First-principles data

PbGeSSe (Pmm2); PET-OMat-S (machine-learned potential); volume 27 Å³/atom
MoNbS4, nanosheet; PBE; density of states within about 0.2 eV of the Fermi level 0.479 states/eV per atom
ZrS2 (P-3m1); PBE+D3(BJ); bulk modulus 40 GPa; vs measured: bulk modulus = 32.7 GPa (powder, synchrotron XRD without pressure medium)
FeRb3F6 (I4/mmm); PBEsol; volume 19 Å³/atom
inverse Heusler NiFe2Si, pressure: 15 GPa; PBEsol; volume 10 Å³/atom
cobalt metal (Fm-3m); PBE; density of states within about 0.2 eV of the Fermi level 1.181 states/eV per atom; mean Fermi velocity 3.718 10⁵ m/s; spin polarisation near the Fermi level -73.50 %; shear modulus (Hill average) 101.5 GPa; Young's modulus (Hill average) 261.8 GPa; elastic constant C11 288.2 GPa; vs measured: Young's modulus = 199.7 GPa (β (fcc), 298 K), C11 = 225 GPa (298 K); Co (P63/mmc): shear modulus = 76.532 GPa
Ir2LiNaO4 (P2/m), (010) plane strained biaxially by +2.4%; WC; mean electron mass 1.00 m_e
InTi3N (Pm-3m); PBEsol; calculated band gap 0.0 eV
TiZrO4 (R-3m), at 3 GPa; PBEsol; change in volume -1.115 %
4H-carborundum (P63mc), (0001) plane strained biaxially by +1%; WC; hole mass (harmonic mean over directions) 0.611 m_e; vs measured: unstrained SiC (4H, P63mc): hole mass = 1 m_e (density-of-states)
Sr2MgWO6 (Fm-3m); PBE0@PBE; calculated band gap 5.4 eV; vs measured: Sr2MgWO6 (I4/m): optical gap = 3.6 eV (onset of absorption, approximate)
Ni4AuCuSn2 (R-3m); PET-OMat-S (machine-learned potential); energy of formation -0.1 eV/atom
Sn3SiO8 (R-3), (0001) plane strained biaxially by -1%; LAK; calculated band gap 2.4 eV
NiCo2Pt (P3m1), uniaxially strained by -1.6% along [1-100]; EAM (force field); energy relative to the unstrained cell 1.341 meV/atom; uniaxial stress, positive in tension -2.262 GPa
Hg4Mg2S3Se3 (P3m1); BLYP; volume 29 Å³/atom
InGa3Al2N6 (Cm), -3% biaxial strain in the (001) plane; LDA; lattice constant a 11.41 Å; lattice constant b 3.088 Å; lattice constant c 7.751 Å; density 5.811 g/cm³; mean distance to the nearest neighbour 1.891 Å; shortest distance from In to its first shell of neighbours 2.064 Å
trigermanium tetranitride (I-43d); HSE06@PBE; calculated band gap 3.0 eV
Sn3C2Ge (I-4m2), -1% uniaxial strain along [110]; PBE; energy relative to the unstrained cell 0.688 meV/atom; uniaxial stress, positive in tension -0.864 GPa
ZnCdF4 (I41/a); PBE (remark: doubtful); hole mass (harmonic mean over directions) 3.175 m_e
NbKSe2 (P63/mmc); PBEsol; volume 22 Å³/atom; vs measured: volume = 22.34 Å³/atom (diffraction)
ZnSiN2 (R-3m), +5.4% shear strain between [0001] and [11-20]; r2SCAN; hole mass (harmonic mean over directions) 0.655 m_e; energy relative to the unstrained cell 5.369 meV/atom; shear stress 3.673 GPa
NbTi3O8 (P2/m), (100) plane strained biaxially by -1.5%; rVV10; energy relative to the unstrained cell 3.557 meV/atom; mean in-plane stress, positive in tension -3.900 GPa
silicon(IV) oxide (C2/c); PBE; volume 16 Å³/atom; vs measured: volume = 17.22 Å³/atom (diffraction)
Eu4HfAl15 (R-3m); PBE+U; energy of formation -0.2 eV/atom